According to GGA-PBEsol, Fe5Ru4Si3 (Imm2) has a net magnetic moment of 0.99 μB per atom.
According to HSEsol, LiZrPdAl (P42/mmc) has a theoretical band gap of 0.00 eV.
At the HSE06 hybrid DFT level, BaFeLaO6Sr (F-43m) (remark: not the ground state) shows a largest spin moment on one atom of 2.910 μB.
At the HSE06 hybrid DFT level, C4HfSi3 (P-43m) (ordered Imm2 structure with 50% unlike-atom pairs) shows a theoretical band gap of 2.31 eV.
In experiments on K2FeF5 (Pna21), the ordered moment is 3 μB (for Fe, extrapolated to 0 K). According to HSE06 hybrid DFT, K2FeF5 (P4/mmm) has a largest spin moment on one atom of 4.309 μB.
At the GGA-PBEsol level, ScPtCuAl (F-43m) shows a bulk modulus of 146 GPa.
According to GGA-PBEsol, FeGaIn (Pmmm) (ferromagnetic (010) planes stacked antiferromagnetically) has a net magnetic moment of 0.00 μB per atom.
At the GGA-PBEsol level, N2NbTi (P4/mmm) (under biaxial strain of +0.8% in the (001) plane) shows a volume of 10.1 Å³ per atom.
According to SevenNet-0 (machine-learned potential), Ag3SO4F (P-43m) (-3.6% biaxial strain in the (001) plane) has an energy relative to the unstrained cell of 1.742 meV/atom and a mean in-plane stress, positive in tension of -0.784 GPa.
According to DFT-LDA, tetragonal pentaerythritol (C5H12O4) (pressurized to 6 GPa) has a hole mass (harmonic mean over directions) of 1.988 m_e.
At the DFT-LDA level, S6Se2VW3 (P3m1) (pressurized to 2 GPa) shows a net magnetic moment of 0.05 μB per atom.
At the MS1 level, CrFe5Al2 (I4/mmm) shows a density of states within about 0.2 eV of the Fermi level of 0.424 states/eV per atom, a spin polarisation near the Fermi level of 76.91 % and a largest spin moment on one atom of 2.581 μB.
According to PET-OMat-S (machine-learned potential), Au2SbSn (P-6m2) has a lowest optical phonon at the zone centre (negative if imaginary) of 44.17 cm⁻¹.
At the GAM level, B2O6SiZn (R-3) shows a volume of 8.6 Å³ per atom.
According to r2SCAN meta-GGA, Cs2Rb2Cu2PAs (Pm) has a hole mass (harmonic mean over directions) of 1.166 m_e.
According to HSE06 hybrid DFT, CrSn2 (P6222) (under biaxial strain of -1.5% in the (0001) plane) has a theoretical band gap of 0.00 eV.
At the r2SCAN+rVV10 level, As2BiGa (R3m) (fixed BiSbAs2 cell) shows a density of states within about 0.2 eV of the Fermi level of 0.123 states/eV per atom.
According to optB88-vdW, Al2GeSe (I-42d) has a mean electron effective mass of 0.10 electron masses.
According to SevenNet-l3i5 (machine-learned potential), CInNbV (P-3m1) has a lowest optical phonon at the zone centre (negative if imaginary) of 60.79 cm⁻¹.
According to PET-OMat-S (machine-learned potential), Ga2MnNiRh2Ti2 (P-4m2) has an elastic constant C44 of 95.26 GPa, a Poisson's ratio (Hill average) of 0.329, a longitudinal speed of sound in a polycrystal of 5.679 km/s, a transverse speed of sound in a polycrystal of 2.869 km/s and an elastic Debye temperature of 401.6 K.
According to mBEEF, Co3Pd2Si5 (P4/mmm) (remark: doubtful: it includes the strain energy of another functional's geometry) has a formation energy of -0.29 eV per atom.
Experimentally, BaCrF6 (R-3m) has a volume of 13.83 Å³/atom (diffraction). At the r2SCAN meta-GGA level, BaCrF6 (R-3m) (ferromagnetic (0001) planes stacked antiferromagnetically) shows a volume of 13.8 Å³ per atom.
At the SevenNet-l3i5 (machine-learned potential) level, Cs3KRb2Te6 (Imm2) (remark: doubtful: it relaxed to a cell whose proportions differ from the given one's by over 8%; without LO-TO splitting) shows a highest zone-center phonon frequency of 185 cm⁻¹.
At the GGA-PBEsol level, alpha-PbO2-type GeO2 (Pbcn) (-3% biaxial strain in the (010) plane, other dimensions held) shows an energy relative to the unstrained cell of 33.23 meV/atom and a mean in-plane stress, positive in tension of -19.88 GPa.
At the PET-MAD-S 1.6 (machine-learned potential) level, BaSrHfS4 (Cmmm) (+0.5% biaxial strain in the (001) plane) shows an energy relative to the unstrained cell of 0.451 meV/atom and a mean in-plane stress, positive in tension of 0.529 GPa.
At the r2SCAN meta-GGA level, BiCl6Li2Tl (R-3) shows a hole mass (harmonic mean over directions) of 0.885 m_e.
According to HSEsol, CdZn3S3Te (R3m) has a theoretical smallest direct gap of 1.888 eV.
According to SevenNet-0 (machine-learned potential), Mn2CrSnS6 (R3) has a shear modulus (Hill average) of 22.89 GPa, a Young's modulus (Hill average) of 58.48 GPa, an elastic constant C11 of 84.18 GPa, an elastic constant C12 of 36.00 GPa, an elastic constant C13 of 25.70 GPa and an elastic constant C33 of 59.94 GPa.
According to GGA-PBEsol, gadolinium cuprate (Gd2CuO4) (I4/mmm) (pressurized to 2 GPa) has a net magnetic moment of 2.00 μB per atom.
At the r2SCAN+D3(BJ) level, Ga2In2STe3 (P3m1) shows a lattice constant a of 4.083 Å, a lattice constant c of 17.01 Å, a density of 5.303 g/cm³ and a mean distance to the nearest neighbour of 2.616 Å.
At the GGA-PBEsol level, MgMn2Ti (P4/mmm) (remark: doubtful) shows a density of 5.418 g/cm³, a mean distance to the nearest neighbour of 2.628 Å, a lattice constant a of 4.217 Å, a lattice constant c of 3.137 Å and a mean distance from the Mg site to its 8 nearest neighbours of 2.628 Å.
According to GGA-PBEsol, AsAuSb (P213) (pressurized to 2 GPa) has a reflectance at 589 nm of 61.65 %, a refractive index at 589 nm of 3.833, an extinction coefficient at 589 nm of 4.076, a refractive index at 193 nm of 1.107 and an extinction coefficient at 193 nm of 2.062.